Computed values

According to DFT (PBEsol), B2 TiRu (Pm-3m, no. 221) has a volume per atom of 14.1 A^3/atom. In the lab, it shows a volume of 14.47 Å³/atom (diffraction). According to DFT (PBEsol), PdAuSn8 (C222, no. 21) (biaxial ε∥ = -1.5%, (001) plane) has a cell length a of 6.404 Å, a b of 11.41 Å, a unit-cell parameter c of 6.517 Å, a ρ of 8.743 g/cm3, a ⟨dNN⟩ of 2.787 Å and a shortest Sn–X distance (X in the first shell) of 2.778 Å.